Simulation summary

At the DFT-HSE06 level, NdBi2O4I (#123) (remark: 4f levels left out) shows a calculated band gap with spin-orbit coupling of 1.64 eV and a calculated least direct gap with spin-orbit coupling of 1.86 eV. According to DFT-HSE06, RbPbPrBr6 (P-31c) (remark: 4f levels left out) has a calculated band gap with spin-orbit coupling of 4.21 eV and a calculated least direct gap with spin-orbit coupling of 4.21 eV. According to DFT-HSE06, K3TbBi2Te6 (#12) (remark: 4f levels left out) has a calculated band gap with spin-orbit coupling of 1.53 eV and a calculated least direct gap with spin-orbit coupling of 1.71 eV. According to DFT-HSE06, TbBiCl6 (#5) (remark: 4f levels left out) has a calculated band gap with spin-orbit coupling of 3.90 eV and a calculated least direct gap with spin-orbit coupling of 3.96 eV. In experiments on Ba2ZnTeO6 (R-3m), the band gap is 3.52 eV (12-layer polytype, powder, UV-visible absorption). According to GW (G₀W₀@r2SCAN), Ba2ZnTeO6 (#166) has a calculated band gap with spin-orbit coupling of 4.47 eV. At the DFT-HSE06 level, NaPbErCl6 (#163) (remark: 4f levels left out) shows a calculated band gap with spin-orbit coupling of 4.17 eV and a calculated least direct gap with spin-orbit coupling of 4.24 eV. At the r2SCAN+rVV10 level, Cs2NpBr4F2 (#12) shows a calculated band gap with spin-orbit coupling of 1.61 eV. At the r2SCAN+rVV10 level, Na2IrBr6 (P-31m) shows a calculated band gap with spin-orbit coupling of 0.22 eV. At the DFT-HSE06 level, TmBi2O4I (#123) (remark: 4f levels left out) shows a calculated band gap with spin-orbit coupling of 1.79 eV and a calculated least direct gap with spin-orbit coupling of 2.05 eV. According to r2SCAN+rVV10, DyTlPo2 (R-3m) (remark: 4f levels left out) has a calculated band gap with spin-orbit coupling of 0.00 eV. According to r2SCAN+U, Yb6NpO12 (#148) has a calculated band gap with spin-orbit coupling of 0.54 eV. At the DFT-HSE06 level, GaSnIrS2 (#8) shows a calculated band gap with spin-orbit coupling of 1.36 eV and a calculated least direct gap with spin-orbit coupling of 1.40 eV. According to GW (G₀W₀@r2SCAN), YCu2ScTe4 (#10) has a calculated band gap with spin-orbit coupling of 0.75 eV. At the DFT-r2SCAN level, Rb4IrO6 (R-3c) shows a calculated band gap with spin-orbit coupling of 0.17 eV. According to DFT-HSE06, SmBiO2Br2 (P4mm) (remark: 4f levels left out) has a calculated band gap with spin-orbit coupling of 2.82 eV and a calculated least direct gap with spin-orbit coupling of 3.17 eV. According to DFT-HSE06, K2SmBiSe4 (#10) (remark: 4f levels left out) has a calculated band gap with spin-orbit coupling of 2.00 eV and a calculated least direct gap with spin-orbit coupling of 2.04 eV. At the DFT-HSE06 level, a random alloy of Ba0.312Sr2.688GeO (Pnma) shows a calculated band gap with spin-orbit coupling of 0.65 eV and a calculated gap bowing of 0.35 eV. According to DFT-r2SCAN, Ba3NpTi2O9 (#164) has a calculated band gap with spin-orbit coupling of 0.83 eV. According to r2SCAN+U, Sr2MgPuO6 (#14) has a calculated band gap with spin-orbit coupling of 1.96 eV. According to DFT-r2SCAN, TlPuF4 (#123) has a calculated band gap with spin-orbit coupling of 0.52 eV. According to r2SCAN+rVV10, PuO2(OH)2 (#12) has a calculated band gap with spin-orbit coupling of 1.29 eV. According to DFT-r2SCAN, RbSr2PuO5 (#71) has a calculated band gap with spin-orbit coupling of 1.08 eV. At the r2SCAN+rVV10 level, K3NdBi2Se6 (#12) (remark: 4f levels left out) shows a calculated band gap with spin-orbit coupling of 1.71 eV and a calculated least direct gap with spin-orbit coupling of 1.79 eV. According to DFT-r2SCAN, Ba4RhIr2O10 (#36) has a calculated band gap with spin-orbit coupling of 0.23 eV.